r2SCAN+rVV10 predicts that C₁₂H₁₈CuN₄O₄ in P2₁ has a conduction-band effective mass along a of 36 m_0. r2SCAN+rVV10 gives the thallium praseodymium neodymium sulfide Tl₂PrNdS₄ in P2/m an energy offset between the first and second valence bands of 0.59 eV. r2SCAN gives LiPaPd2As2 in P-3m1 a me* (∥ ab) of 6.6 m_0 and an electron effective mass along c of 0.79 m_0. HSE06 gives the copper vanadium oxide Cu₂V₂O₇ in Fdd2 a largest magnitude of the magnetisation integrated over one Cu-centred atomic sphere of 0.75 Bohr magnetons. Experimentally, Cu2V2O7 (Fdd2) has an ordered moment of 0.93 μB (for Cu, neutron diffraction). r2SCAN+rVV10 predicts that PtGa₂I₄Cl₄ in C2/m has a principal component of the electric field gradient at the gallium site of 7.64 ×10²¹ V/m², a gallium electric field gradient (EFG) asymmetry parameter of 0.52, a magnitude of the Ga quadrupole coupling constant of 31.6 MHz, a highest nuclear quadrupole resonance frequency of gallium of 16.5 MHz, a principal component of the electric field gradient at the iodine site of -62.8 ×10²¹ V/m² and an iodine electric field gradient (EFG) asymmetry parameter of 0.41. r2SCAN predicts that Ta2CrB6 in P6/mmm has a magnetization M of 0.27 Bohr magnetons per atom. r2SCAN predicts that the Ta-Pd-Cu compound TaPd₅Cu₂ in I4/mmm has a mean net atomic charge of Ta from Bader analysis of 1.63 e, a mean net atomic charge of Pd from Bader analysis of -0.40 e and a mean net atomic charge of Cu from Bader analysis of 0.19 e. r2SCAN gives the Ru-Rh-Al compound Ru₂RhAl₃ in P4/mmm a reflectance at 450 nm of 40 %, a reflectance at 550 nm of 36 %, a reflectance at 633 nm of 40 % and a reflectance at 650 nm of 43 %.